Within r2SCAN, a (11-20)-oriented ordered Ga0.6Al0.4P surface in R3m (5.8 Å film) is found to have an electron affinity (EA) of 5.08 eV.

Within vdW-DF-C09, a two-dimensional crystal of ordered GaSe0.5S0.5 in P-3m1 (1 layer) (remark: doubtful) is found to have an electron affinity (EA) of 3.56 eV.

a (11-20)-oriented Ge1 Si3 Sn2 surface in P3m1 (6.3 Å film, hydrogen-capped) was studied in revPBE, where its electron affinity (EA) equals 3.23 eV.

When CuInSe2 (chalcopyrite, I-42d) is measured, the electron affinity is 4.58 eV (300 K). Within r2SCAN+D3(BJ), a (110)-oriented chalcopyrite CuInSe2 surface (10.2 Å film) is found to have an electron affinity (EA) of 4.31 eV.

Within PBEsol, a two-dimensional crystal of Bi2 C6 P1 V3 (remark: doubtful) is found to have an electron affinity (EA) of 5.43 eV.

Measurements on O1 Sn1 (P4/nmm) find an electron affinity of 3.8 eV (printed film about 4 nm thick, UPS). A two-dimensional crystal of O1 Sn1 in Pmn21 (2 layers) was studied in rVV10, where its electron affinity (EA) equals 3.29 eV.

The (111) surface of vacancy-ordered double perovskite Rb2SnCl6 in Fm-3m (17.5 Å film) was studied in PBE, where its electron affinity (EA) equals 4.24 eV.

a (100)-oriented ordered InP0.6As0.4 surface in I-4m2 (8.6 Å film) was studied in WC, where its electron affinity (EA) equals 3.91 eV.

a (10-10)-oriented Hf1 S6 Zr2 surface in P-3m1 (8.1 Å film) was studied in HSE06, where its electron affinity (EA) equals 5.08 eV.

Within PBEsol+D3(BJ), a (11-20)-oriented Ga1 In1 S3 surface in R3c (9.5 Å film) is found to have an electron affinity (EA) of 5.18 eV.

Within r2SCAN, a (11-20)-oriented ordered CdSe0.5Te0.5 surface in P3m1 (8.9 Å film) is found to have an electron affinity (EA) of 3.93 eV.

a (11-20)-oriented As1 Ga2 In1 Sb2 surface in P3m1 (4.3 Å film) was studied in PBEsol, where its electron affinity (EA) equals 3.81 eV.

When Al1 N1 (phase not stated) is measured, the electron affinity is 1.9 eV (clean surface, approximate). a (110)-oriented Al1 N1 surface in F-43m (6.2 Å film) was studied in PBEsol, where its electron affinity (EA) equals 3.31 eV.

a (111)-oriented antifluorite Mg2Sn surface in Fm-3m (15.7 Å film) was studied in r2SCAN, where its electron affinity (EA) equals 2.95 eV.

Within rVV10, a sheet of SnGeS2 in Pmc21 (2 layers) (remark: doubtful) is found to have an electron affinity (EA) of 3.32 eV.

Within HSE06@PBE, a (11-20)-oriented Al1 B1 N1 P1 surface in P3m1 (11.1 Å film) is found to have an electron affinity (EA) of 3.15 eV.

The (010) surface of Ga3As2Sb in Imm2 (12.5 Å film) was studied in AM05, where its electron affinity (EA) equals 3.86 eV.

Within r2SCAN+rVV10, a two-dimensional crystal of Mo1 S4 Se2 W2 in Cm (1 layer) (remark: doubtful) is found to have an electron affinity (EA) of 4.16 eV.

Within LDA, the (11-20) surface of GaAlAsSb in P3m1 (4.1 Å film) is found to have an electron affinity (EA) of 3.99 eV.

Within HSE06@PBE, Sb_P in a sheet of P (5.56% Sb) (remark: doubtful) is found to have an electron affinity (EA) of 4.18 eV.

The (10-10) surface of KTlCl2 in P-3m1 (3.7 Å film) was studied in HSE06@PBE, where its electron affinity (EA) equals 2.18 eV.

Experiment gives MoO3 (Pnma) an electron affinity of 6.4 eV. Within PBE0@PBE, a two-dimensional crystal of α-MoO3 in Pnma (2 layers) is found to have an electron affinity (EA) of 5.80 eV.

Within PBE, a thin film exposing the (111) face of Ca1 Cl2 (about 8 Å thick, with Br for the outermost Cl) is found to have an electron affinity (EA) of 2.83 eV.

A two-dimensional crystal of Li1 O2 Sb1 in P4mm (2 layers) was studied in LDA (remark: doubtful), where its electron affinity (EA) equals 3.60 eV.

A two-dimensional crystal of Br6 Ni1 Sn1 in R3 (1 layer) was studied in HSEsol, where its electron affinity (EA) equals 4.97 eV.

Within PBE, the (010) surface of Li2PdO2 in Immm (7.6 Å film) is found to have an electron affinity (EA) of 3.17 eV.

A two-dimensional crystal of H1 Li1 O1 in P4/nmm (1 layer) was studied in PBEsol+D3(BJ), where its electron affinity (EA) equals 1.09 eV.

a (010)-oriented Ge1 Mg1 P2 surface in Pna21 (8.2 Å film) was studied in r2SCAN, where its electron affinity (EA) equals 4.05 eV.

Within PW91, a (100)-oriented ordered PbS0.5Se0.25Te0.25 surface in C2/m (7.0 Å film) is found to have an electron affinity (EA) of 4.67 eV.

Within PBE+D3(BJ), a (10-11)-oriented Al1 Ga1 O3 surface in R-3 (8.1 Å film) is found to have an electron affinity (EA) of 4.61 eV.

When InSe (layered, R3m) is measured, the electron affinity is 4.45 eV (few layers). A two-dimensional crystal of monoclinic InSe in C2/m (1 layer) was studied in r2SCAN+D3(BJ), where its electron affinity (EA) equals 3.59 eV.

Within LDA, a two-dimensional crystal of S1 Sb2 Te2 in R3m (2 layers) (remark: doubtful) is found to have an electron affinity (EA) of 4.21 eV.